{"compound": "triclinic C₂H₆N₁₀S₂", "space_group": "P1̄, #2", "method": "MACE-MPA-0+D3(BJ) (machine-learned potential)", "mean atomic volume [Å3/atom]": 12}
{"compound": "trigonal Nb₂SrO₆", "space_group": "P3̄1m, #162", "method": "LDA", "calculated minimum direct band gap [eV]": 3.811, "expt.": "Nb2SrO6 (P21/c): band gap = 4.18 eV (powder, UV-vis diffuse reflectance absorption edge)"}
{"compound": "TiIrO4", "space_group": "Pmmm", "method": "PBEsol", "DOS near E_F (about ±0.4 eV) [states/eV per atom]": 0.313, "Hill shear modulus [GPa]": 98.21, "E_Hill [GPa]": 262.2, "maximum phonon frequency at Γ (simulation cell) [cm^-1]": 761.4, "total-energy difference E − E(ordered I41md) [meV/atom]": -20.51, "ν_H": 0.335}
{"compound": "trigonal Al₂NbZr₃C₂", "space_group": "P3m1, #156", "system": "-1% isotropic strain within the (0001) plane", "method": "WC", "mean atomic volume [Å3/atom]": 16}
{"compound": "CsIF2", "space_group": "P63/mmc", "method": "PET-MAD-S 1.6 (machine-learned potential)", "mean atomic volume [Å3/atom]": 33}
{"compound": "tetragonal ordered Ba₀.₇₅Ca₀.₂₅S", "space_group": "P4/mmm, #123", "method": "PET-OMat-S (machine-learned potential)", "mean atomic volume [Å3/atom]": 31}
{"compound": "trigonal Sn₃Cu₇Pd₂", "space_group": "P3m1, #156", "method": "PBEsol", "DOS near E_F (about ±0.4 eV) [states/eV per atom]": 0.269}
{"compound": "tetragonal ScBaSiF", "space_group": "P4/nmm, #129", "method": "LDA", "E_f [eV per atom]": -1.9}
{"compound": "CuAl2-type FeGe₂", "method": "PBEsol", "589 nm reflectivity [%]": 49.54, "n at 589 nm": 3.841, "extinction coefficient k at 589 nm": 2.648, "n at 193 nm": 1.200, "extinction coefficient k at 193 nm": 3.085}
{"compound": "tetragonal FeAgS₂", "space_group": "I4̄, #82", "method": "r²SCAN", "E_f [eV per atom]": -0.4}
{"compound": "hexagonal V₅Ge", "space_group": "P6̄2m, #189", "method": "MACE-MPA-0 (machine-learned potential)", "remark": "without LO-TO splitting", "ω_max(Γ) [cm^-1]": 195}
{"compound": "rhombohedral Mn₃CrW₂", "space_group": "R3̄m, #166", "method": "PET-OMat-S (machine-learned potential)", "lowest optical phonon frequency at Γ (imaginary shown as negative) [cm^-1]": 123.0}
{"compound": "cubic perovskite CaRbH₃", "system": "+2.4% isotropic strain within the (001) plane", "method": "r²SCAN", "remark": "doubtful", "hole eff. mass (directional harmonic avg.) [m_0]": 1.841}
{"compound": "Zn2Sb2O7", "space_group": "C2/m", "method": "PBEsol", "hole eff. mass (directional harmonic avg.) [m_0]": 2.657}
{"compound": "cubic SnFe₂Zr", "space_group": "Fm3̄m, #225", "method": "PET-OMat-S (machine-learned potential)", "bulk elastic modulus [GPa]": 150}
{"compound": "rhombohedral HgLi₄P₂", "space_group": "R3̄m, #166", "method": "r²SCAN", "effective mass of electrons [m_0]": 0.49}
{"compound": "Hf2OCl5", "space_group": "I4/mmm", "system": "+2% biaxial strain in the (001) plane", "method": "PET-OMat-S (machine-learned potential)", "strain energy per atom [meV/atom]": 9.081, "mean in-plane stress σ_∥ (positive = tensile) [GPa]": 2.468}
{"compound": "rhombohedral Ag₃KRb₂Sb₂", "space_group": "R3̄m, #166", "system": "+2% isotropic strain within the (101̄0) plane", "method": "mBJ", "remark": "doubtful", "hole eff. mass (directional harmonic avg.) [m_0]": 0.940}
{"compound": "triclinic CdZnZr₄C", "space_group": "P1̄, #2", "method": "SOGGA", "calculated band-gap energy [eV]": 0.0}
{"compound": "Ni7Co", "space_group": "R-3m", "method": "SevenNet-0 (machine-learned potential)", "remark": "without LO-TO splitting", "ω_max(Γ) [cm^-1]": 272}
{"compound": "rutile VO₂", "system": "applied [001]–[100] shear of +3%", "method": "HSE06", "remark": "doubtful: the cells may be in different spin or electronic states, so their differences needn't come from the stated change", "maximum spin magnetic moment on a single atom [μB]": 0.899, "strain energy per atom [meV/atom]": -28.50}
{"compound": "tetragonal K₃SiH₇", "space_group": "P4/mbm, #127", "method": "SevenNet-l3i5 (machine-learned potential)", "mean atomic volume [Å3/atom]": 16}
{"compound": "cubic Sn₃P₄", "space_group": "P4̄3m, #215", "system": "+0.8% isotropic strain within the (111) plane", "method": "HSE06", "lattice constant a [Å]": 5.617, "D_calc [g/cm3]": 4.498, "average nearest-neighbor distance ⟨d_NN⟩ [Å]": 2.537, "minimum distance from Sn to its nearest neighbors [Å]": 2.535, "maximum distance from Sn to its first-shell neighbors [Å]": 2.547, "out-of-plane strain normal to (111) [%]": -0.286}
{"compound": "orthorhombic Pd₆RhMn", "space_group": "Fmmm, #69", "method": "PBEsol", "remark": "doubtful", "DOS near E_F (about ±0.2 eV) [states/eV per atom]": 1.487}
{"compound": "tetragonal Ni₅PdPtRu", "space_group": "P4/mmm, #123", "method": "TM", "DOS near E_F (about ±0.2 eV) [states/eV per atom]": 1.541}
{"compound": "rhombohedral AlB₄N₃As₂", "space_group": "R3m, #160", "method": "PBEsol", "DOS near E_F (about ±0.2 eV) [states/eV per atom]": 0.095}
{"compound": "tetragonal Ag₃Ni₄Co", "space_group": "P4mm, #99", "method": "LDA", "remark": "doubtful: it includes the strain energy of another functional's geometry", "E_f [eV per atom]": 0.2}
{"compound": "monoclinic Cd₃SbCl₃", "space_group": "Pm, #6", "method": "MS-PBEl", "calculated band-gap energy [eV]": 0.8}
{"compound": "stibnite-type Bi₂S₃", "system": "pressure: 4 GPa", "method": "rev-vdW-DF2", "mean atomic volume [Å3/atom]": 23, "expt.": "Bi2S3 (Pnma) at ambient pressure: volume = 25.35 Å³/atom (diffraction)"}
{"compound": "ZnHg3STe3", "space_group": "Pmm2", "method": "HSE06", "calculated band-gap energy [eV]": 0.2}
{"compound": "NiSb2Se6", "space_group": "C2/m", "method": "r²SCAN+rVV10", "D_calc [g/cm3]": 6.046, "average nearest-neighbor distance ⟨d_NN⟩ [Å]": 2.459, "lattice constant a [Å]": 11.36, "lattice parameter b [Å]": 3.788, "unit-cell parameter c [Å]": 10.25, "β angle of the conventional unit cell [degrees]": 104.8}
{"compound": "monoclinic AgI₄", "space_group": "C2/m, #12", "method": "rev-vdW-DF2", "calculated band-gap energy [eV]": 0.0}